Calculated properties

DFT-PBE run on ilmenite-type manganese metastannate (R-3, No. 148) finished: net magnetization = 0.00 μB per atom
PW91 run on PdNi4 (R-3m, No. 166), spins ferromagnetic finished: net magnetization = 0.56 μB per atom
optB88-vdW run on VAsBr (P3m1, No. 156), +2% uniaxial strain along [1-100], other dimensions held finished: net magnetization = 0.30 μB per atom
DFT-PBEsol run on GdYH2O4 (Pm) finished: net magnetization = 0.88 μB per atom
DFT-r2SCAN run on SbFeO3 (R3m, No. 160), +1.5% uniaxial strain along [0001], other dimensions held finished: net magnetization = 0.00 μB per atom
DFT-PBEsol run on Fe3AlB (Pm-3m, No. 221), on the lattice of Fe3AlC finished: net magnetization = 0.78 μB per atom
DFT-r2SCAN run on CaIrO3 (calcium iridate) (Cmcm, No. 63), +1.6% biaxial strain in the (001) plane finished: net magnetization = 0.20 μB per atom [measured: unstrained CaIrO3 (Cmcm): saturation moment per atom 0.008 μB (polycrystal, 5 K, SQUID magnetometry)]
DFT-PBEsol run on La2FeGaO6 (R-3) finished: net magnetization = 0.50 μB per atom
DFT (LDA) run on PbNi2O3 (Cmmm, No. 65), on the lattice of PbPd2O3 finished: net magnetization = 0.27 μB per atom
PBE+U run on Ca2YCr3O8 (P4/mmm, No. 123) finished: net magnetization = 0.00 μB per atom
DFT-PBE run on La2RuScO6 (I4/m, No. 87) finished: net magnetization = 0.10 μB per atom
DFT-PBEsol run on BiPFe2O6 (R3m, No. 160), spins ferromagnetic finished: net magnetization = 0.60 μB per atom
revTPSS run on Cd4Mn2S3Se3 (P3m1, No. 156), on the lattice of Cd4Zn2S3Se3 (remark: doubtful: the run may have ended in a false, metastable or unconverged electronic or spin state) finished: net magnetization = 0.50 μB per atom
DFT-r2SCAN run on Pb2BiVO6 (P4/mmm, No. 123) (remark: not the ground state) finished: net magnetization = 0.10 μB per atom
DFT-PBE run on Sr2OsGeO6 (Fm-3m, No. 225) finished: net magnetization = 0.20 μB per atom
DFT-r2SCAN run on BaMnCoAs2 (I-4m2, No. 119) finished: net magnetization = 1.01 μB per atom
r2SCAN+rVV10 run on half-Heusler PdMnSb finished: net magnetization = 1.41 μB per atom [measured: net moment 1.32 μB/atom]
DFT (LDA) run on Na4MnSiF12 (R-3m, No. 166) finished: net magnetization = 0.17 μB per atom
DFT-r2SCAN run on Na2Ni2O3 (P21/c, No. 14) finished: net magnetization = 0.00 μB per atom
DFT-r2SCAN run on lepidocrocite (HFeO2) (Cmcm, No. 63), at 10 GPa (remark: not the ground state) finished: net magnetization = 1.25 μB per atom
LDA (VWN) run on Fe3CoPtNi (P4mm, No. 99), +1% biaxial strain in the (001) plane finished: net magnetization = 1.77 μB per atom
DFT-PBE run on SrRuO3 (SRO) (Imma, No. 74), -0.75% biaxial strain in the (001) plane finished: net magnetization = 0.39 μB per atom [measured: unstrained SrRuO3 (orthorhombic distorted perovskite (GdFeO3 type), Pnma): saturation moment per atom 0.28 μB (high-field magnetization)]
PBE+U run on Fe2MoO4 (molybdenum ferrite) (Imma, No. 74) finished: net magnetization = 0.29 μB per atom [measured: Fe2MoO4 (inverse spinel, Fd-3m): saturation moment per atom 0.0257 μB (0 K)]
PBE+U run on Pb2FeTaO6 (lead iron tantalate) (P4/mmm, No. 123), +1.8% shear strain between [110] and [001] (remark: not the ground state) finished: net magnetization = 0.50 μB per atom